First-principles data

## GaSr4Zn3 (space group Pm)
DFT (r2SCAN) results
volume per atom: 31 Å³/atom

## AgBaP (space group P63/mmc)
r2SCAN+rVV10 results
volume per atom: 26 Å³/atom
observed: volume = 25.76 Å³/atom (diffraction)

## BaIn2P2 (space group P63/mmc)
r2SCAN+rVV10 results
volume per atom: 28 Å³/atom
observed: BaIn2P2 (P21/m): volume = 26.92 Å³/atom (90 K, diffraction)

## InO4Pd2 (space group I41/a)
r2SCAN+rVV10 results
volume per atom: 11 Å³/atom

## ordered Cd0.8Zn0.2Se (space group Cmc21)
HSE06+D3 results
volume per atom: 27 Å³/atom

## Bi2Pb5S8 (space group P-3m1)
r2SCAN+rVV10 results
volume per atom: 26 Å³/atom

## Sr2CrSbO6 (space group C2/m)
r2SCAN+U results
volume per atom: 12 Å³/atom

## HfMn4Ni15 (space group P4/mmm)
DFT (r2SCAN) results
volume per atom: 11 Å³/atom

## Pt2V8O15 (space group C2/c)
r2SCAN+U results
volume per atom: 11 Å³/atom

## BrCoTm (space group P-3m1)
r2SCAN+rVV10 results
volume per atom: 23 Å³/atom

## paramontroseite vanadium(IV) oxide
DFT (r2SCAN) results
volume per atom: 11 Å³/atom
observed: volume = 11.21 Å³/atom (diffraction)

## As2F2GaLiSr2 (space group P-4m2)
DFT (r2SCAN) results
volume per atom: 19 Å³/atom